{"formula": "L10 NiPt", "sg": "P4/mmm, no. 123", "xc": "LDA (VWN)", "net magnetic moment [μB/atom]": 0.35, "experiment": "Ni0.5Pt0.5 (alloy, Fm-3m): saturation moment per atom 0.22 μB (average moment per atom)"}
{"formula": "half-Heusler NiMnSb", "case": "(001) biaxial strain, ε_∥ = +2.25%, ε_⊥ = 0", "xc": "r2SCAN", "net magnetic moment [μB/atom]": 1.35, "experiment": "unstrained NiMnSb (C1b, F-43m): saturation moment per atom 1.28 μB"}
{"formula": "RbLi₂CrO₄", "sg": "I4̄2m, no. 121", "case": "spins antiparallel between neighbouring (101) planes", "xc": "PBEsol+SOC", "net magnetic moment [μB/atom]": 0.00}
{"formula": "ErTi₂Ga₄", "sg": "I4/mmm, no. 139", "xc": "r2SCAN", "net magnetic moment [μB/atom]": 0.42, "experiment": "saturation moment per atom 1.286 μB (magnetisation)"}